Computed values

transition-state theory on HSE06-D3(BJ)//r2SCAN+rVV10 (no better than guessing on published processes) gives the initial uptake of bis(ethylcyclopentadienyl)ruthenium after the inhibitor (dimethylamino)trimethylsilane (100 Pa; a layer with a one-molecule gap in each cell wherever it stays, which leaves SiOCH with none) on amorphous WO3 with 4.1 OH per nm² (a model of tungsten's native oxide) versus methylated amorphous SiO2 (a model of SiOCH), with 2.8 Si-CH3 and 1.4 OH per nm² (precursor at 10 Pa) (remark: r2SCAN+rVV10 missed its lab check on sticking probabilities; first steps on ideal surfaces, not a film's selectivity; one patch of a glass that a learned potential made; the limits are for a further step that takes 1 s or no time; the slab may have a lower form; this approach missed its lab check on selectivity; uptake on SiOCH may be too high; uptake on oxidised W may be too low) a log₁₀ of uptake rate on oxidized W over SiOCH (lower limit, 150 °C) of -13.2 and an upper limit of the common logarithm of the ratio of the uptake rate on oxidized tungsten to that on SiOCH at 150 °C of -9.9.
GGA-PBEsol gives Na$_{2}$CdPb [F$\bar{4}$3m, no. 216] an a of 7.349 Å. When Na2CdPb (F-43m) is measured, a = 7.39 Å (diffraction).